With rSCAN, we obtain for InGaAl₂O₆ in R3, No. 146 (remark: doubtful: it includes the strain energy of another functional's geometry) a formation energy of -2.59 eV/atom.
Calculations on Ni4Si3Ge in Pm (-2.4% biaxial strain in the (010) plane) with GGA-PBEsol yield a calculated band gap of 0.00 eV.
With r2SCAN+D3(BJ), we obtain for chromium trioxide in Ama2, No. 40 (+1% axial strain in the [100] direction) (remark: doubtful) a mean electron effective mass of 7.83 m_e.
With r²SCAN, we obtain for Be₃TlNiF₉ in P-6c2, No. 188 a largest spin moment on one atom of 1.790 μB.
Calculations on Ba₂ScTaO₆ in P4/mmm, No. 123 (under biaxial strain of -2.4% in the (001) plane) with r²SCAN (remark: without LO-TO splitting) yield a highest zone-center phonon frequency of 722 cm-1.
Calculations on an atomically thin sheet of H₂ZnO₂ with GGA-PBEsol yield an ionization energy of 3.76 eV.
Calculations on zinc selenide in P4/nmm, No. 129 (under biaxial strain of -1.5% in the (001) plane) with PBEsol+D3(BJ)-ATM yield a lowest optical phonon at the zone centre (negative if imaginary) of 84.05 cm⁻¹.
With MACE-MPA-0+D3(BJ) (machine-learned potential), we obtain for In₈Se₅S₃ in P3m1, No. 156 a bulk modulus of 29 GPa.
Calculations on La₂Ti₂O₅Te in P4/mmm, No. 123 with MACE-MPA-0 (machine-learned potential) (remark: without LO-TO splitting) yield a highest zone-center phonon frequency of 628 cm-1.
Calculations on InGa3Al2N6 in R3 (-1.5% biaxial strain in the (0001) plane) with LDA yield a mean electron effective mass of 0.21 m_e.
Calculations on ilmenite sodium antimonate in R-3, No. 148 (under biaxial strain of +1.2% in the (0001) plane) with GGA-PBE yield a strain normal to the (0001) plane of -0.627 %.
Calculations on tetragonal zirconia with GGA-PBE yield a lattice constant a of 3.623 Å, a lattice constant c of 5.280 Å, a density of 5.905 g/cm³, a mean distance to the nearest neighbour of 2.080 Å, a shortest distance from O to its first shell of neighbours of 2.080 Å and a longest distance from O to its first shell of neighbours of 2.080 Å. In experiments on it, a = 3.599, c = 5.159 Å (powder X-ray diffraction) and the density is 6.1 g/cm³ (tetragonal).
Calculations on LaCaBi in I4/mmm, No. 139 with SevenNet-0 (machine-learned potential) yield a bulk modulus of 33 GPa.
Calculations on CaGa₂ in R-3m, No. 166 with PET-MAD-S 1.6 (machine-learned potential) yield a formation energy of -0.43 eV/atom. Measurements on CaGa2 (P63/mmc) find a formation enthalpy of -116 kJ/mol (give or take 0.05, at 298 K, by liquid-gallium solution calorimetry).
With GGA-PBEsol, we obtain for SrFBr in P4/nmm, No. 129 (using the SrFCl cell parameters) a static dielectric constant of 7.4.
With LDA (VWN), we obtain for AlBN2 in P-4m2 (-2.4% biaxial strain in the (001) plane) a calculated smallest direct gap of 3.187 eV.
Calculations on nickel oxide in P4₂/mmc, No. 131 with LDA yield a lowest optical phonon at the zone centre (negative if imaginary) of 224.5 cm⁻¹.
With r²SCAN, we obtain for CrAuO2 in R-3m (at 10 GPa) a bulk modulus of 229 GPa.
With GGA-PBE, we obtain for CaZnO₂ in P3m1, No. 156 (using the CdZnO₂ cell parameters) a mean distance to the nearest neighbour of 2.062 Å and a mean distance from the Ca site to its 4 nearest neighbours of 2.197 Å.
With PBE+D3(BJ), we obtain for WMoO₂S₂ in P-6m2, No. 187 a lattice constant a of 2.970 Å, a lattice constant c of 11.23 Å, a density of 7.276 g/cm³, a mean distance to the nearest neighbour of 2.232 Å, a shortest distance from S to its first shell of neighbours of 2.377 Å and a longest distance from S to its first shell of neighbours of 2.377 Å.
With GGA-PBE, we obtain for Sr₂HfZrO₆ in Pmm2, No. 25 (remark: doubtful) a hole mass (harmonic mean over directions) of 1.737 m_e.
Calculations on BaCuHfO₄ in I4mm, No. 107 (under 8 GPa) with r²SCAN yield a calculated band gap of 0.00 eV.
With HSEsol, we obtain for TiPtS4 in P2/m a calculated band gap of 1.01 eV.
With r²SCAN, we obtain for Sc₃Ge₂N₃O₄ in I-4m2, No. 119 (using the Sc₃Si₂N₃O₄ cell parameters) a calculated band gap of 1.83 eV.
Calculations on CoAl₃ in Pm-3m, No. 221 (-2.4% axial strain in the [111] direction) with EAM (force field) yield an energy relative to the unstrained cell of 3.544 meV/atom and a uniaxial stress, positive in tension of -3.321 GPa.
Calculations on AgScSTe in P1, No. 1 with GGA-PBE yield a volume of 28.9 Å³/atom.
Calculations on zinc metavanadate in C2/m, No. 12 (under biaxial strain of +0.8% in the (100) plane) with GGA-PBE (remark: doubtful: this method may have relaxed the cell to another structure than the given one) yield a lattice constant a of 9.825 Å, a lattice constant b of 3.597 Å, a lattice constant c of 7.024 Å, a density of 3.568 g/cm³, a mean distance to the nearest neighbour of 1.750 Å and a shortest distance from V to its first shell of neighbours of 1.658 Å. When unstrained ZnV2O6 (C2) is measured, the density is 4.38 g/cm³ (single crystal, X-ray density).
With GGA-PBEsol, we obtain for AgAuMn2As2 in P-4m2 a calculated band gap of 0.00 eV.
Calculations on K₄ZrCO₆ in Imm2, No. 44 with GGA-PBEsol (remark: doubtful) yield a hole mass (harmonic mean over directions) of 3.882 m_e.
Calculations on PbGe₅C₂ in P3m1, No. 156 (under 8 GPa) with GFN1-xTB (tight binding) yield a density of states within about 0.2 eV of the Fermi level of 0.169 states/eV per atom.
With LDA (VWN), we obtain for NiFe in Pm-3m, No. 221 a calculated band gap of 0.00 eV.
Calculations on CsCl-type cesium fluoride with WC yield a volume of 22.9 Å³/atom. When CsF (Fm-3m) is measured, the volume is 27.11 Å³/atom (diffraction).